Computed values

YAlN2 (space group P4/mmm) by DFT (PBEsol) -> bulk modulus 186 GPa
HfPtSe4 (space group P2/m) by vdW-DF-cx (remark: doubtful: the gap is so narrow that the bands may be crossed or inverted) -> computed smallest direct gap 0.443 eV
SnGeS4 (space group I-4) by mBJ -> mean electron effective mass 0.54 electron masses
PdNiGeSi (space group Pmn2_1), (001)-plane biaxial strain: +4.5% by TPSS -> density of states within about 0.2 eV of the Fermi level 0.281 states/eV per atom, energy relative to the unstrained cell 33.50 meV/atom, mean in-plane stress, positive in tension 7.266 GPa
Zn4SnS6 (space group Cc) by DFT (PBE) -> volume 22.6 Å³ per atom
Sc5GaN6 (space group P4/mmm), (001)-plane biaxial strain: +2% by hybrid DFT (HSE06) -> computed smallest direct gap 1.094 eV
wurtzite AlP (space group P63mc), +2.25% shear strain between [11-20] and [0001] by DFT (PBEsol) -> mean distance to the nearest neighbour 2.362 Å, shortest distance from P to its first shell of neighbours 2.362 Å, longest distance from P to its first shell of neighbours 2.376 Å
LaKO2 (space group P6_3/mmc), at 1.5 GPa by HSE06@PBE -> computed smallest direct gap 2.818 eV
YNbO4 (space group P2_1) by hybrid DFT (HSE06) -> computed band gap 4.09 eV [experiment: YNbO4 (monoclinic fergusonite, C2/c): band gap 4.55 eV (powder, UV-vis diffuse reflectance)]
Ag2Al3 (space group P-3m1) by PET-OMat-S (machine-learned potential) -> lowest optical phonon at the zone centre (negative if imaginary) 58.83 cm⁻¹
Se (space group Pbam) by revPBE (remark: doubtful: it includes the strain energy of another functional's geometry) -> energy relative to the C2/m structure 2.97 meV/atom
BSb, free-standing 2D crystal, +3.6% equibiaxial in-plane strain by revPBE -> ionization potential 4.45 eV
GaAlP2 (space group R3m) by MACE-MPA-0 (machine-learned potential) -> volume 20.8 Å³ per atom
Ag4Cu5Sn2Sb (space group Cm), -4.5% biaxial strain in the (001) plane by DFT (r2SCAN) -> density of states within about 0.4 eV of the Fermi level 0.280 states/eV per atom, energy relative to the unstrained cell 21.61 meV/atom, mean in-plane stress, positive in tension -4.664 GPa
chalcopyrite MgSiN2, uniaxial strain ∥ [110]: -0.75% by PET-MAD-S 1.6 (machine-learned potential) -> energy relative to the unstrained cell 0.360 meV/atom, uniaxial stress, positive in tension -1.485 GPa
BPO4 (space group P1), (001)-plane biaxial strain: -2% by DFT (PBEsol) (remark: doubtful) -> hole mass (harmonic mean over directions) 4.272 m_e
Cd2SnGeO6 (space group R3) by SevenNet-l3i5 (machine-learned potential) -> bulk modulus 134 GPa
MgMnC2O6 (space group R-3) by optB88-vdW+U -> largest spin moment on one atom 4.634 μB
HfZr2N3 (space group Cm) by DFT (r2SCAN) -> formation energy -1.89 eV per atom
Ti2Ag (space group P6_3/mmc) by DFT (PBE) -> volume 17.6 Å³ per atom
SnSi2 (space group P6/mmm), at 3 GPa by DFT (PBEsol) -> density of states within about 0.2 eV of the Fermi level 0.516 states/eV per atom, mean Fermi velocity 12.11 10⁵ m/s, enthalpy relative to the Imma structure 153.0 meV/atom
TaSbO5 (space group Cmmm), at 20 GPa by DFT (PBE) -> longest distance from Ta to its first shell of neighbours 1.888 Å, change in volume -15.80 %
VNbO4 (space group Pc), (001)-plane biaxial strain: +0.8% by DFT (PBEsol) -> lattice constant a 5.579 Å, lattice constant b 4.737 Å, lattice constant c 5.518 Å, density 5.266 g/cm³, mean distance to the nearest neighbour 1.936 Å, shortest distance from Nb to its first shell of neighbours 1.923 Å
Ba2SnPbO6 (space group I4/m) by optB88-vdW -> computed smallest direct gap 0.197 eV